Calculated properties

| Crystal | Symmetry | System | Functional | Remark | Result | experiment |
|---|---|---|---|---|---|---|
| CuPt-ordered Ga2PAs | R3m | at 1.5 GPa | GW (G0W0 from PBE) | - | theoretical smallest valence-to-conduction band gap at the same k-point 1.924 eV | GaP0.5As0.5 (alloy, F-43m): smallest direct gap = 2.04 eV (polycrystal, 1e+17 carriers per cm³, 300 K, electroreflectance) |
| cubic Ta$_{6}$PdPt | Pm$\bar{3}$ | - | PBEsol+DMFT | - | largest lasting magnetic moment of any d shell in the paramagnetic regime 0.003 μ_B; largest instantaneous d-shell moment m$_{inst}$ 0.888 μ_B; quasiparticle mass enhancement 1/Z 1.004 | - |
| trigonal RbNiO$_{6}$I | P312 | under 3 GPa pressure | HSE06+BSE | - | median photon energy of the optical transitions 5.223 eV | - |
| monoclinic Sr$_{2}$CaGa$_{2}$As$_{4}$ | C2/m | keeping the Sr$_{2}$CaIn$_{2}$As$_{4}$ lattice | HSE06 hybrid DFT | - | theoretical energy band gap 0.37 eV | - |
| Pb4Fe3O8Cl | P4/mmm | - | r2SCAN meta-GGA | - | net magnetization 0.92 μ_B/atom | - |
| orthorhombic Pd$_{5}$Cu | Cmmm | - | SCAN+rVV10 | - | density of states within about 0.2 eV of the Fermi energy 1.269 states/eV per atom | - |
| α-stannous selenide | Pnma | +0.75% uniaxial deformation along [001] | TASK | - | theoretical smallest valence-to-conduction band gap at the same k-point 1.828 eV | unstrained SnSe (orthorhombic layered Pmcn, Pnma): smallest direct gap = 1.05 eV (300 K, polarised white-light reflection/transmission) |
| L12 VCo$_{3}$ | - | - | HSE06 hybrid DFT | doubtful: it includes the strain energy of another functional's geometry | E$_{form}$ 0.34 eV per atom | - |
| rhombohedral Li$_{4}$Zn$_{3}$ | R$\bar{3}$m | initial symmetry R$\bar{3}$m | DFT (PBEsol) | - | E$_{form}$ -0.14 eV per atom | - |
| Ba2SeTe | P4/nmm | - | r2SCAN meta-GGA | - | average volume per atom 46.5 Å³ per atom | - |
| Ga3Al2AsNP3 | C2221 | - | N12 | - | theoretical smallest valence-to-conduction band gap at the same k-point 1.266 eV | - |
| monoclinic ScYSe$_{3}$ | P2$_{1}$/m | - | HSE06 hybrid DFT | - | theoretical energy band gap 1.92 eV | - |